Formula  Space group  System  Functional  Remark  Result  experiment
gaseous HfF3(NMe2)  -  name: (dimethylamido)trifluorohafnium  binary-encounter-Bethe (BEB) theory on Hartree-Fock orbitals with an ωB97M-V threshold  not checked against measurements; Hartree-Fock's electronic state may differ from DFT's  maximum total electron ionization cross section σ$_{max}$ 13.1 Å²; incident electron energy at maximum ionization cross section 96 eV  -
gaseous Mo(NtBu)Me2  -  name: (tert-butylimido)dimethylmolybdenum  ωB97M-V without VV10//ωB97X-D3(BJ)  not checked against measurements  mean static electronic polarizability ⟨α⟩ 20.2 Å^3  -
Ga_Ru in Ru(0001) (site depth 2.1 Å)  -  -  r²SCAN+rVV10 on rescaled rev-vdW-DF2 geometries  the same calculation in rev-vdW-DF2 missed its lab check on pure metals  substitution energy E$_{sub}$ with GaH$_{3}$ gas minus 3/2 H$_{2}$ as the Ga reservoir and solid Ru as the Ru reservoir -1.79 eV; segregation energy relative to the equivalent site 4.2 Å below the surface (negative if this site is favored) -0.13 eV  -
the aqueous cleavage of the Si-N bond of Si(OH)3-NHCH3 (a cluster model of SiCN) by HF2⁻  -  3 further explicit waters, etchant at 1 mol/L, associative path  r²SCAN-D4/SMD//B3LYP-D4  this method missed its lab check  ΔG(separated reactants → reactant complex) at 25 °C -16.0 kJ/mol; ΔG‡(TS1) vs. separated reactants (Si–F formation, 25 °C) 9.2 kJ/mol; ΔG(separated reactants → intermediate adduct) at 25 °C -42.3 kJ/mol; ΔG(isolated reactants → transition state 2) for cleavage of the Si–N bond at 25 °C -31.2 kJ/mol; Gibbs free energy change from the separated reactants to the product complex at 25 °C -70.3 kJ/mol  -
CH$_{2}$CNH on the mixed hafnium/nitrogen-terminated HfN (100) surface  -  -  detailed balance with unit sticking on optB88-vdW//rev-vdW-DF2  the same calculation in rev-vdW-DF2 missed its lab check on binding energies  base-10 logarithm of the desorption rate constant in s⁻¹ at 200 °C -10.1; base-10 logarithm of the desorption rate constant in s⁻¹ at 300 °C -5.2; base-10 logarithm of the desorption rate constant in s⁻¹ at 400 °C -1.8  -
iridium thermal ALD on the Ir(111) surface by alternating IrCl(CO)$_{3}$ and B$_{2}$H$_{6}$ pulses  -  doses: 10 Pa for 2 s then 100 Pa for 10 s, with 5 s purges  a mean-field microkinetic model on optB88-vdW//rev-vdW-DF2 (worse than guessing on published processes)  this model missed its lab check; the model has no sink for the precursor's carbon, so any that stays limits growth; saturation is unsure, as dense layers rebuild the surface  minimum ALD-window substrate temperature (50–400 °C scanned) 100 °C  -
amorphous InGaZnO4 of low density (5.53 g/cm³)  -  O atom (bonded to 2 In and 1 Ga; to 3 In and 1 Ga without the defect; 3.55 Å from the defect) at interstitial H (charge -1; as a hydroxyl; nearest metals Zn at 2.5 Å, Ga at 2.6 Å, In at 2.7 Å, Zn at 2.8 Å and Ga at 3.0 Å)  r2SCAN  not checked against measurements; a learned potential made the glass; the structure isn't a minimum in HSE06; metals trap two of the electrons, and in HSE06 such forms are almost never as stable as charge +1; includes a lasting rearrangement of the glass; without the cell's charged background, about 0.2 eV higher per unit of positive charge; with the core hole its sign may differ  initial-state O 1s binding energy relative to the average for oxygen in the defect-free film -0.44 eV; O 1s binding energy shift without final-state effects, relative to the same atom in the absence of the defect -0.04 eV  -
RhAl(110) surface reaction AlH(N(CH$_{3}$)$_{3}$) → Al(N(CH$_{3}$)$_{3}$) + H (Al/Rh termination, all species adsorbed)  -  -  RPBE//rev-vdW-DF2  this method puts whole depositions too far uphill  reaction energy E$_{rxn}$, non-interacting separate adsorbates -0.23 eV  -
NMe3 adsorbed on dried amorphous SiO2, with strained, exposed Si and 1.4 free OH per nm²  -  coverage 0.69 per nm², intact  r²SCAN+rVV10  one small patch, and a learned potential made the glass; the surface is metastable, as it has a lower form  min. d(N–Si), adsorbate N to surface Si 1.95 Å; largest Δd(C-N) on adsorption 0.047 Å; largest Δd(C-H) on adsorption -0.015 Å  -
polar orthorhombic HfO$_{2}$ (space group 29) with cation-site Gd at 6.25% and compensating O vacancies on 1.56% of the O sublattice  -  (001) film, ε$_{xx}$ = ε$_{yy}$ = -1%, single SQS cell (Hf$_{30}$Gd$_{2}$O$_{63}$)  PBEsol  not checked against measurements  average low-frequency dielectric constant at constant strain 21.7; static dielectric constant perpendicular to the film plane at constant strain 22.8; mean electronic dielectric constant 5.09; static dielectric tensor component ε$_{11}$ at fixed strain, with 1 along the long axis a 19.3; static dielectric constant along b at fixed strain 23.1; ε$_{33}$^S (static, polar axis c) 22.8  -
transition state in the aqueous cleavage of the Si-Br bond of Si(SiH3)3-Br (a cluster model of silicon after a halogen's etch) by HF  -  no further explicit waters, etchant at 1 mol/L, direct path with no adduct; at this point: Si-F forms, Si-Br breaks and H transfer  B3LYP-D4/C-PCM  -  length of the Si–Br bond to the leaving group 2.918 Å; imaginary frequency (absolute value) 204 1/cm; silicon–fluorine separation along the forming bond 2.277 Å; entering group–reaction centre–leaving group angle 65 deg  -
oxygen on nitrogen's site in a stack of monoclinic HfO$_{2}$(010) sandwiched between TiN(001) electrodes  -  at interface 1, in the electrode monolayer next to the oxide, with 5 Ti–defect bonds, 9.4×10¹³ cm⁻²  r2SCAN  one site in one model  distance from the O atom to its nearest bonded neighbour, Ti 2.12 Å; net atomic charge of O from Bader analysis -1.40 e  -
pseudomorphic Rh on Mo(100)  -  -  rev-vdW-DF2  the same calculation in r2SCAN+rVV10 missed its lab check on wetting; a stack has a lower form in a 2×2 cell  differential formation energy per atom of monolayer 2 (reference: unstrained bulk metal) 0.39 eV; differential formation energy per atom of monolayer 3 (reference: unstrained bulk metal) 0.32 eV  -
SiO$_{2}$/4H-SiC (polar faces)  -  C atom (bonded to 1 F at 1.33 Å and 3 Si at 1.99 to 2.03 Å; bonded to the added F; 0.4 Å into the amorphous SiO2 from the interface at the Si face (0001) of 4H-SiC) at a C dangling bond (backed by three Si, a C adatom over a second-layer C) with added F (charge 0; 1.1 Å into the amorphous SiO2 from the interface at the Si face (0001) of 4H-SiC) in a stack  PBEsol ΔSCF on HSE06 geometries  atoms' shifts narrowly missed their lab check; one small model of the interface  XPS binding-energy shift of C 1s from the same atom's defect-free value 2.01 eV; C 1s core-level shift in the initial-state approximation, with respect to the same atom in the absence of the defect 2.04 eV; final-state relaxation contribution to the C 1s BE shift vs. the same atom with no defect -0.03 eV  -
single Ga atom on freestanding pristine monolayer MoSe$_{2}$ in the 1H phase  -  -  rev-vdW-DF2 on r²SCAN+rVV10 geometries  not checked against measurements  energy barrier for passing through the monolayer from the landing site 3.41 eV  -
monoclinic HfO$_{2}$  -  nitrogen dopant on an oxygen site (N$_{\mathrm{O}}$), O site in a shell of 3 Hf, mean radius 2.08 Å, charge states +6 and +5 with net moments of 1 μB and 0 μB respectively, the +5 state being metastable  HISS  it has rearranged away from the named sites; an unsure charge correction; such values missed their lab check  spectral width of the emission at T = 0 K (e⁻ capture, initial q = +6) 0.62 eV  -
(100)-(2×1) Si$_{0.5}$Ge$_{0.5}$ with one H on each dimer atom  -  etch step (*Ge)2(*SiH)GeH + CF3(g) → (*Ge)2(*SiH)Ge• + CHF3(g) (CF3• taking H), 1.22 nm² slab cell  RPBE//r²SCAN+rVV10  r2SCAN+rVV10 missed its lab check on barriers; no saddle was found; one random arrangement of the alloy; semilocal DFT tends to lower or remove radicals' barriers; the barrier from the intact adsorbed state is unknown  largest cumulative energy rise from any state to a later one on the reaction and desorption pathway 0.00 eV  -
electron-induced dipolar dissociation (DD) of an isolated BeI molecule into Be⁺ and I⁻  -  -  B2GP-PLYP-D3(BJ)//ωB97X-D3(BJ)  not checked against measurements  minimum energy thermochemically required for the reaction at 0 K 8.43 eV  -
IrSn4  I41/acd  -  r2SCAN  -  unit-cell edge length a 6.340 Å; c-axis lattice parameter 23.082 Å  a = 6.31, c = 22.77 Å (diffraction)
substitutional yttrium at the Hf site in the 180° polarization domain wall lying on (100) in Pca2_1 Hf$_{0.5}$Zr$_{0.5}$O$_{2}$  -  with the tetragonal pattern reversed and the polar layers in register, cations ordered in planes that alternate along c, charge -1, defect at (0, 0, 0) of the non-polar parent's cell, one defect per 51 Å² of wall, wall moving with oxygen crossing the cation plane  r²SCAN+rVV10  not checked against measurements  domain-wall motion barrier without the defect, for the same wall area 0.112 eV  -
boron incorporated at one Si lattice site 4.1 Å beneath the NbSi$_{2}$(10$\bar{1}$2) surface (Si-terminated)  -  -  rev-vdW-DF2  -  z(B) − z(top atoms of clean surface) -4.13 Å; shift of B from its lattice site 0.00 Å; shortest B–Si distance 2.43 Å; shortest B–Nb distance 2.45 Å; QTAIM charge of B -0.72 e; max. host atom displacement 0.14 Å  -
CH3C(C)N(ads) → CH3CC(ads) + N(ads) on NiAl(110) with mixed Al/Ni termination  -  -  harmonic transition-state theory on optB88-vdW//rev-vdW-DF2  the same calculation in rev-vdW-DF2 missed its lab check on barriers  log10 of the rate constant of the forward reaction in s⁻¹ at 200 °C 1.7; log10 of the rate constant of the forward reaction in s⁻¹ at 300 °C 3.8; log10 of the rate constant of the forward reaction in s⁻¹ at 400 °C 5.3; base-10 logarithm of the per-site reverse rate constant in s⁻¹ at 300 °C and unit coverages 2.5  -
aqueous-phase rupture of the Si–O linkage in Si(OSiH$_{3}$)$_{2}$F-OSiH$_{3}$, a cluster mimicking SiO$_{2}$, by HF$_{2}$⁻ in the presence of NH$_{4}$⁺  -  3 more waters included explicitly, 1 mol dm⁻³ etchant with its components already associated, proceeds associatively  PBE0-D3(BJ)/SMD//B3LYP-D4  this method missed its lab check; the change with temperature is unreliable  log10 of the pseudo-first-order Eyring rate constant per bond in s⁻¹ at 80 °C and 1 mol/L preassociated etchant 2.2  -
4H-SiC  -  silicon interstitial (Si$_{\mathrm{i}}$), minimum-energy configuration at every charge state  HSE06  not checked against measurements  formation energy relative to the unstrained crystal at +1.5% hydrostatic volume strain, charge -2, Fermi energy at the valence band edge -456 meV; change in defect formation energy at +2% biaxial strain in the (001) plane for charge state -2, with the Fermi level at the VBM -1405 meV; change in defect formation energy at +1% strain under uniaxial stress along [100] for charge state -2, most favorable orientation, Fermi level at the VBM -419 meV  -
MoCl$_{5}$_ads → MoCl$_{4}$_ads + Cl_ads on silicon-terminated tetragonal MoSi$_{2}$(112)  -  -  harmonic transition-state theory on r²SCAN+rVV10//rev-vdW-DF2  the same calculation in rev-vdW-DF2 missed its lab check on barriers  log10 of the rate constant of the forward reaction in s⁻¹ at 200 °C 13.0; log10 of the rate constant of the forward reaction in s⁻¹ at 300 °C 13.1; log10 of the rate constant of the forward reaction in s⁻¹ at 400 °C 13.1; base-10 logarithm of the per-site reverse rate constant in s⁻¹ at 300 °C and unit coverages 6.4; log10 of the reaction probability per gas-surface collision at 300 °C 0.0  -
gas-phase reaction Sn(SMe)4 → Sn(SMe)3 + SMe  -  -  a collision-limit estimate on CCSD(T)//PBE0-D3(BJ)  not checked against measurements  upper bound on log10(k∞/s⁻¹) at 200 °C -10.7; upper bound on log10(k∞/s⁻¹) at 300 °C -5.3; upper bound on log10(k∞/s⁻¹) at 400 °C -1.6  -
m-phase HfO$_{2}$ (P21/c) with a cerium content of 9.38% of all cations  -  zero stress, one Hf$_{29}$Ce$_{3}$O$_{64}$ special quasirandom structure (SQS)  HSE06  not checked against measurements  mean electronic dielectric constant 4.36  -
InGaZnO$_{4}$ (R3m) containing 3.1×10²¹ cm⁻³ of Zr_Zn defects (25% of Zn sites)  -  Ga and Zn on separate crystal planes, periodically arranged neutral dopants, cell fixed to the undoped r2SCAN one, spin-orbit interaction omitted  LAK on r²SCAN geometries  not checked against measurements; the Fermi level is uncertain  height of the Fermi level above the conduction band bottom 2.463 eV  -
amorphous ternary oxide containing indium and zinc in a mole ratio of 5 to 1  -  O atom (bonded to 4 In; 3.08 Å from the defect) at an O vacancy (charge +2; the missing O was bonded to 4 In and 1 Zn; nearest metals Zn at 2.2 Å, In at 2.5 Å, In at 2.6 Å, In at 2.7 Å and In at 2.8 Å)  r2SCAN  not checked against measurements; a learned potential made the glass; without the cell's charged background, about 0.2 eV higher per unit of positive charge; with the core hole its sign may differ  initial-state O 1s binding energy relative to the average for oxygen in the defect-free film 0.57 eV; O 1s binding energy shift without final-state effects, relative to the same atom in the absence of the defect 0.24 eV  -
neutral K atom interacting with a neutral Ti atom in vacuum  -  for the lowest-energy unrestricted determinant found  scalar-relativistic r²SCAN  -  spin-squared expectation value ⟨S²⟩ at 1.8 Å 3.78; spin-squared expectation value ⟨S²⟩ at 2 Å 3.80; spin-squared expectation value ⟨S²⟩ at 2.2 Å 3.81; spin-squared expectation value ⟨S²⟩ at 2.4 Å 3.82; spin-squared expectation value ⟨S²⟩ at 2.6 Å 3.82; spin-squared expectation value ⟨S²⟩ at 2.8 Å 3.83  -
diamond-cubic Ge  Fd$\bar{3}$m  silicon substitutional (Si$_{\mathrm{Ge}}$), N$_{defect}$ = 1E+20 cm-3, zero defect charge  PBEsol (partly with r²SCAN force constants) + T-matrix and Boltzmann transport  the same calculation in r2SCAN missed its lab check; the host's gap nearly or wholly closes in this functional  phonon thermal conductivity at room temperature with the defect's mass mismatch but unchanged force constants 45.9 W/(m·K); phonon thermal conductivity at room temperature with defect-induced force-constant changes but no mass difference 49.3 W/(m·K)  -
polar orthorhombic Hf$_{0.5}$Zr$_{0.5}$O$_{2}$ (space group 29) with cation-site Y at 6.25% and compensating O vacancies on 1.56% of the O sublattice  -  coherently strained (001) film, -3% biaxial, disorder represented by one Hf$_{15}$Zr$_{15}$Y$_{2}$O$_{63}$ quasirandom cell, single ferroelectric domain, 1-axis long, 3-axis parallel to the fluorite-referenced polarization  PBEsol  not checked against measurements  piezoelectric tensor component e$_{31}$ -0.25 C/m2; piezoelectric tensor component e$_{32}$ -1.77 C/m2; piezoelectric tensor component e$_{15}$ 0.10 C/m2; piezoelectric tensor component e$_{24}$ 0.91 C/m2  -